At the GGA-PBEsol level, In(Sn) in SrIrZnSn in R3m, #160 (sublattice concentration 1/8) shows a near-Fermi-level density of states (DOS, window half-width ≈ 0.4 eV) of 0.475 states/eV per atom. According to r²SCAN, the (0 0 1) surface plane of Ba2AgO4 in I4/mmm, #139 (slab thickness = 6.4 Å) has a surface energy σ of 0.51 J m⁻². According to r²SCAN, Ti2V2Ir in I4/mmm, #139 has a ΔEf of -0.49 eV atom⁻¹. According to GGA-PBEsol, Ba2CuSi2O7 in P-421m has a calculated maximum bandgap in the neighbourhood of the Fermi energy of 2.327 eV and a calculated electronic gap between occupied and empty levels of 0.350 eV. According to PET-OMat-S (machine-learned potential), the (001) surface of YNiIn2 in Cmcm (3.6 Å film) has a surface energy σ of 1.16 J m⁻². At the optB88-vdW level, Sn(Ti) (site 1 of 3) in Ti10Ga6N in P-31m, #162 (sublattice concentration 1/20) shows a near-Fermi-level density of states (DOS, window half-width ≈ 0.4 eV) of 0.917 states/eV per atom. At the r²SCAN level, AgHg2GaSe4 in I-42m, #121 shows a mean atomic volume of 27.2 Å³ per atom. According to r²SCAN, the (1 1 0) surface plane of MoMn2Ga in Fm-3m, #225 (slab thickness = 6.2 Å) (remark: doubtful) has a near-Fermi-level density of states (DOS, window half-width ≈ 0.2 eV) of 0.613 states/eV per atom, a spin polarisation of the electronic states near the Fermi level of 16.21 % and a largest local spin magnetic moment μ_spin of 3.898 μ_B. At the MS-PBEl level, Sc4BiSe3 in Fmmm, #69 shows a near-Fermi-level density of states (DOS, window half-width ≈ 0.4 eV) of 0.525 states/eV per atom. According to r²SCAN, LaAu9Zn3 in P-1, #2 has a near-Fermi-level density of states (DOS, window half-width ≈ 0.4 eV) of 0.325 states/eV per atom. According to HISS, the (1 1 0) surface plane of Hf2NbGa in P4/mmm, #123 (slab thickness = 7.3 Å) has a workfunction of 4.53 eV. According to B3PW91, neutral V(O) (site 3 of 4) in UPb2TeO8 in P2_1/c, #14 (simulation box of 24 atoms) (remark: doubtful) has a calculated maximum bandgap in the neighbourhood of the Fermi energy of 1.265 eV. At the r²SCAN level, N substituting for P (next to 2 Al and 2 B) in AlB2P2As in C2 (1 in 12) shows a calculated maximum bandgap in the neighbourhood of the Fermi energy of 0.974 eV and a calculated electronic gap between occupied and empty levels of 0.974 eV. At the PBEsol+D3 level, La(Cd) in ordered Cd0.4Zn0.6O in Imm2, #44 (sublattice concentration 1/6) (remark: doubtful: it includes the strain energy of another functional's geometry) shows a ΔE_sub of -4.60 eV. According to r²SCAN, La2OSe2 in Cmcm, #63 has a median optical transition energy of 5.676 eV. At the PBEsol+D3 level, Si(As) in K2CaMgAs2 in P-4m2, #115 (sublattice concentration 1/8) (remark: doubtful: it includes the strain energy of another functional's geometry) shows a ΔE_sub of 2.71 eV. At the SG4 level, half-Heusler TaIrGe (remark: doubtful: it includes the strain energy of another functional's geometry) shows a ΔEf of -0.60 eV atom⁻¹. According to GGA-PBEsol, Re(Mo) in TaMoIr2Co4 in Amm2, #38 (sublattice concentration 1/4) has a ΔE_sub of 0.27 eV. According to r²SCAN, Ge(Si) (site 3 of 3) in PtPdSi in Pm, #6 (sublattice concentration 1/12) has a lattice parameter along the a axis of 6.349 Å, a b of 3.591 Å, a lattice parameter c of 6.422 Å, an average distance from the dopant site to its 9 nearest neighbors of 2.550 Å and a volume change per atom of 0.791 %. At the LDA level, Ta(Nb) in cubic double perovskite strontium aluminum niobate (sublattice concentration 1/4) (remark: doubtful: it includes the strain energy of another functional's geometry) shows a ΔE_sub of -0.52 eV. At the vdW-DF-C09 level, W(Cr) in Cu4CrSe4 in I-42m, #121 (sublattice concentration 1/4) (remark: doubtful: it includes the strain energy of another functional's geometry) shows a ΔE_sub of 1.25 eV. According to r²SCAN, Ba2Mg6Si2Ge in Amm2, #38 has a mean Si–neighbor distance (5 nearest neighbors) of 2.777 Å. At the r²SCAN+rVV10 level, Ti2Si3C5 in Cm, #8 (remark: doubtful: it includes the strain energy of another functional's geometry) shows a ΔEf of -0.24 eV atom⁻¹. According to GGA-PBEsol, CoPdGe2Si2 in R3m has a near-Fermi-level density of states (DOS, window half-width ≈ 0.2 eV) of 0.245 states/eV per atom, a modulus of rigidity (Hill average) of 34.91 GPa, an E_VRH of 96.83 GPa, a C11 of 194.4 GPa, a C12 of 110.1 GPa and a C13 of 122.9 GPa. At the GGA-PBEsol level, the (11-20) surface of MgHf4InN2 in P-6m2 (4.8 Å film) shows a near-Fermi-level density of states (DOS, window half-width ≈ 0.2 eV) of 0.690 states/eV per atom. At the HSE level, Sb substituting for P in Ca4PBr5 in C2/m (1 in 4) shows a ΔE_sub of 0.84 eV. At the PET-MAD-S 1.6 (machine-learned potential) level, neutral V(Si) (3-fold site) in Zr3Ni2Si4 in C2/m, #12 (relative to the pure elements, supercell of 27 atoms) shows an E_f of 1.84 eV. At the r²SCAN level, the (1 0 0) surface plane of SrCl4 in P-1, #2 (slab thickness = 5.1 Å) shows a surface energy σ of 0.17 J m⁻². At the GGA-PBEsol level, the (1 1 0) surface plane of B19 TiPt in Pmma, #51 (slab thickness = 7.1 Å) shows a workfunction of 4.30 eV. According to r²SCAN, Hf2ZrRu3Ge2Si in Amm2 has a ΔEf of -0.91 eV atom⁻¹. According to HSE, the (010) surface of Ga5P3As2 in Cm (3.9 Å film) has a calculated Eg of 2.46 eV. As measured, bulk GaAs0.4P0.6 (alloy, F-43m) has a band gap of 2.1 eV (300 K). According to HSE, neutral V(Rb) (11-fold site) in Rb2CoI4 in P2_1/m, #11 (simulation box of 28 atoms) (remark: doubtful: the run may have ended in a false, metastable or unconverged electronic or spin state) has a calculated maximum bandgap in the neighbourhood of the Fermi energy of 2.741 eV, a total magnetic moment per cell of 12.99 μ_B and a largest local spin magnetic moment μ_spin of 2.599 μ_B.